First-principles data

SOGGA predicts that Sc2GaSb [Cmcm] (-3.6% uniaxial strain along [001], other dimensions held) has a calculated band gap of 0.00 eV.

GW (G₀W₀@HSE06) gives antifluorite Rb2O [Fm-3m] (at 2 GPa) a calculated band gap of 3.50 eV.

DFT (PBEsol) predicts that tetragonal CuPTe3 [P42/mnm] (-1.5% biaxial strain in the (001) plane) has a calculated band gap of 0.00 eV.

DFT (r2SCAN) gives orthorhombic YLu2NbO7 [Cmcm] (on the lattice of LaLu2NbO7) a calculated band gap of 3.13 eV.

HSE06+D3(BJ) gives orthorhombic Zr2NbPtS8 [Imm2] a calculated band gap of 0.00 eV.

As measured, NiSi (Pnma) has a band gap of 0 eV (a metal, no gap). hybrid DFT (HSE06) gives NiSi [C2/m] a calculated band gap of 0.00 eV.

hybrid DFT (HSE06) predicts that monoclinic Sr2MgPb3 [Cm] has a calculated band gap of 0.00 eV.

HISS gives orthorhombic LuGeSi [Cmcm] (on the lattice of YGeSi) a calculated band gap of 0.00 eV.

DFT (PBEsol) predicts that tetragonal PbSi3 [P-4m2] has a calculated band gap of 0.00 eV.

hybrid DFT (HSE06) predicts that monoclinic Y3Sc3Ta2O14 [C2] has a calculated band gap of 5.07 eV.

rev-vdW-DF2 gives hexagonal B2F3I3 [P-6] (at 1 GPa) a calculated band gap of 2.25 eV.

hybrid DFT (HSE06) predicts that tetragonal La3Ni2S6 [I4/mmm] (+2.4% biaxial strain in the (001) plane) has a calculated band gap of 0.00 eV.